Simulation summary

PBE0@PBE predicts that a (11-20)-oriented surface of wurtzite AlN (#186) (4.7 Å film) has an ionization energy of 6.64 eV. Experimentally, AlN (P63mc) has an ionisation energy of 9.5 eV (air-exposed epitaxial film, unchanged after sputter and anneal, synchrotron ARUPS). DFT (LDA) predicts that La<sub>3</sub>Sc (#194) has an enthalpy of formation of 0.06 eV/atom. MACE-MPA-0+D3(BJ) (machine-learned potential) predicts that N<sub>2</sub>OSiTi (#9) (remark: doubtful: it relaxed to a cell whose proportions differ from the given one's by over 8%) has an arithmetic mean of the Voigt and Reuss shear moduli of 51.21 GPa, a Young's modulus (Voigt–Reuss–Hill average) of 132.3 GPa, a highest zone-center phonon frequency of the computed cell of 928.5 cm-1, a VRH Poisson's ratio of 0.292, a v<sub>L</sub> (polycrystal) of 7.650 km/s and a shear sound speed (polycrystalline) of 4.148 km/s. DFT-PBEsol predicts that antimony on the tellurium site (4-fold site) in B<sub>2</sub>Te<sub>5</sub> (#87) (1 in 20) (remark: doubtful: the moment doesn't fit the electron count, so bands are partly filled on this k-mesh) has a total spin moment m<sub>s</sub> of the cell of 0.820 μB and a maximum site-projected spin moment of 0.523 μB. DFT-PBE predicts that Hf substituting for Ta in ferroelectric LiTaO3 (R3c) (25% Hf) has a unit cell dimension a of 5.215 Å, a lattice parameter c of 14.11 Å, a mean distance between the dopant and its 6 nearest neighbours of 2.080 Å and a volumetric strain based on volume per atom of 2.205 %. PBE+D3(BJ) predicts that ClOV (#59) has an average volume per atom of 16.1 Å³ per atom. Measurements on it find a volume of 16.44 Å³/atom (diffraction). DFT-r2SCAN gives Al<sub>5</sub>Ga<sub>3</sub>Sb<sub>8</sub> (#8) a unit cell dimension a of 15.11 Å, a unit-cell edge length b of 8.721 Å, a lattice parameter c of 7.550 Å, a crystallographic density D<sub>x</sub> of 4.668 g/cm^3, a mean nearest-neighbour (NN) spacing of 2.665 Å and a conventional unit cell angle β of 109.5 deg. DFT-PBEsol gives PbS<sub>2</sub>Ta (#194) a unit cell dimension a of 3.321 Å and a lattice parameter c of 17.75 Å. Experiment gives it a = 3.32 Å (hexagonal). DFT-PBE predicts that Ge<sub>3</sub>Si<sub>2</sub>Sn (#156) has an average DOS within approximately ±0.4 eV of the Fermi level of 0.083 states/eV per atom. HSE06@PBE predicts that a 2D sheet of In<sub>2</sub>SeTe (#160) (2 layers) has a calculated smallest direct gap of 1.427 eV. PET-OMat-S (machine-learned potential) predicts that O<sub>4</sub>SnW (#109) has an average volume per atom of 12.5 Å³ per atom. Experimentally, O4SnW (Pnna) has a volume of 13.65 Å³/atom (diffraction). DFT-r2SCAN gives a (110)-oriented surface of Heusler Ag<sub>2</sub>InLi (4.7 Å film) an E<sub>vac</sub> − E<sub>F</sub> of 3.74 eV.